Computed values

Formula	Symmetry	Method	Isotropic modulus of rigidity [GPa]	Isotropic modulus of elasticity E [GPa]	Poisson coefficient ν in the isotropic approximation	C11 [GPa]	C12 [GPa]	C13 [GPa]	observed
rock salt BaS	Fm-3m	rVV10	25.7	65.0	0.262	103	16.9	16.9	-
K2Zn(CN)4	Fd-3m	DFT-PBEsol	4.60	12.7	0.381	26.0	13.7	13.7	-
dhcp La	-	MS2	15.9	39.2	0.230	47.4	17.2	9.0	shear modulus 15 GPa (298 K), Young's modulus 38.4 GPa (hexagonal, 298 K), Poisson's ratio 0.28 (α, dhcp)
hexagonal CdSe	-	r²SCAN+rVV10	14.0	38.8	0.380	73.5	47.0	40.2	shear modulus 15.29 GPa (polycrystal, 295 K, from pulse-echo speeds of sound), Young's modulus 42 GPa, Poisson's ratio 0.37, C11 74.9 GPa (wurtzite, single crystal, 298 K, adiabatic), C12 45.2 GPa (hexagonal, single crystal, constant electric field), C13 38.9 GPa
Cr3Si-type Mo3Si	-	revPBE	127	323	0.278	454	137	137	Young's modulus 294.2 GPa (293 K), C11 505 GPa (single crystal, nanoindentation)
Bi2MnTe4	R-3m	DFT-PBEsol	20.5	51.5	0.256	69.6	22.5	24.3	-
beta-Ga2O3	C2/m	r²SCAN+D4	80.4	211	0.311	247	127	143	shear modulus 88 GPa (β, 298 K, Voigt average of measured single-crystal stiffnesses), Young's modulus 261 GPa (β, single crystal, thin suspended crystal, nanomechanical resonator), Poisson's ratio 0.31 (single crystal, resonant ultrasound spectroscopy)
AlB2-type CrB2	P6/mmm	r²SCAN+D4	206	478	0.161	635	93.6	72.9	shear modulus 175 GPa (single crystal, 300 K, rectangular parallelepiped resonance), Young's modulus 540 GPa, Poisson's ratio 0.206 (single crystal, 300 K, rectangular parallelepiped resonance), C11 583.7 GPa (single crystal, 300 K, rectangular parallelepiped resonance), C12 117.3 GPa (single crystal, 300 K, rectangular parallelepiped resonance), C13 119.7 GPa (single crystal, 300 K, rectangular parallelepiped resonance)
tetragonal Mo2N	-	optB88-vdW	88.9	243	0.365	541	143	239	Mo2N (fcc, Fm-3m): Young's modulus 401 GPa (film, nanoindentation)
Nb2SnC MAX phase	P63/mmc	DFT-PBE	81.4	209	0.285	258	98.3	123	Young's modulus 216 GPa
rhodochrosite (MnCO3)	-	DFT-HSE06	46.3	121	0.311	211	89.7	70.0	C11 224 GPa (Brillouin scattering), C12 93 GPa (Brillouin scattering), C13 76 GPa (Brillouin scattering)
L12 FeNi3	-	rev-vdW-DF2	99.7	258	0.292	292	164	164	C11 246 GPa (298 K), C12 148 GPa (298 K)
YbP	Fm-3m	DFT (LDA)	47.2	118	0.250	209	13.2	13.2	C11 270.3 GPa (NaCl structure, single crystal, Brillouin scattering), C12 150.4 GPa (NaCl structure, single crystal, Brillouin scattering)
Ni	Fm-3m	vdW-DF-cx	106	273	0.293	307	176	176	shear modulus 76 GPa (electroformed), Young's modulus 214 GPa (293 K), Poisson's ratio 0.31 (polycrystal, 295 K), C11 248.1 GPa (fcc, 298 K), C12 152 GPa (fcc, single crystal)
Ti4Ni2O	Fd-3m	r²SCAN+D4	102	255	0.257	307	109	109	Ti4Ni2O (phase not stated): Young's modulus 261.9 GPa (reaction phase in brazed joint, nanoindentation)
scheelite-type BaMoO4	-	HSE06+D3	27.5	72.5	0.316	103	58.9	46.2	-
Al	-	MS2	29.0	77.9	0.343	118	65.0	65.0	shear modulus 27 GPa (99.5% pure), Young's modulus 69 GPa (293 K), Poisson's ratio 0.347 (isotropic-solid value), C11 108 GPa (fcc, single crystal, 298 K), C12 60.7 GPa (fcc, 298 K)
PtAs2	Pa-3	revTPSS	89.9	225	0.249	313	67.4	67.4	-
AlB2-type HfB2	P6/mmm	RPBE	232	527	0.134	575	63.8	115	shear modulus 223 GPa (ceramic), Young's modulus 500 GPa (polycrystal), Poisson's ratio 0.12 (298 K)
rock salt MgS	-	r²SCAN+rVV10	59.0	143	0.209	157	43.7	43.7	-
rock salt NaI	-	vdW-DF-cx	9.56	24.0	0.256	36.7	6.2	6.2	shear modulus 8.4 GPa, Young's modulus 22 GPa, Poisson's ratio 0.28 (single crystal, 300 K, isotropic average of handbook single-crystal elastic constants), C11 30.3 GPa (NaCl type, single crystal, 298 K), C12 9.15 GPa (NaCl type, single crystal, 298 K)
Fe2P	P-62m	vdW-DF3-opt2	114	291	0.278	360	174	134	-
YbTe	Fm-3m	revPBE+D3	32.2	77.8	0.206	131	0.8	0.8	-
cubic BaZrO3	Pm-3m	HSEsol	107	266	0.247	346	90.3	90.3	shear modulus 103 GPa (cubic perovskite), Young's modulus 243 GPa, Poisson's ratio 0.237 (polycrystal, 96% dense, 298 K)
rutile MgF2	P42/mnm	HSEsol	55.2	141	0.278	144	95.4	66.7	shear modulus 54.66 GPa (tetragonal), Young's modulus 110 GPa, Poisson's ratio 0.269, C11 140 GPa (single crystal, at 273 or 293 K), C12 89.5 GPa (sellaite, single crystal), C13 62 GPa (single crystal)
rock salt EuTe	-	r²SCAN+rVV10	26.6	64.6	0.215	104	4.9	4.9	C11 93.6 GPa (77.6 K), C12 6.7 GPa (77.6 K)
BaV2O6·H2O	P212121	SCAN	18.0	46.0	0.279	65.4	31.3	25.1	-
c-BN	-	HSE06+D3	422	945	0.119	855	192	192	shear modulus 405 GPa (cubic, polycrystal, 298 K, binderless sintered, grain size 2-12 um), Young's modulus 850 GPa (cubic, ceramic, 298 K), Poisson's ratio 0.12 (cubic), C11 820 GPa, C12 190 GPa (cubic (c-BN))
bertrandite Be4Si2O7(OH)2	-	r²SCAN+D4	80.5	178	0.106	224	5.5	23.9	-
BIBO (BiB3O6)	-	HSE06+D3	35.2	87.0	0.236	235	69.6	72.8	-
HgTe	F-43m	DFT-PBE	13.1	34.9	0.330	44.0	29.3	29.3	shear modulus 14.7 GPa, Young's modulus 39.4 GPa (290 K, Hill average from single-crystal stiffnesses), Poisson's ratio 0.344 (isotropic average of measured elastic constants), C11 54.8 GPa (zincblende, 290 K), C12 38.1 GPa (zincblende, 290 K)
GdAlO3 perovskite	Pnma	DFT-PBEsol	115	288	0.256	289	124	126	shear modulus 120 GPa (perovskite, isotropic aggregate)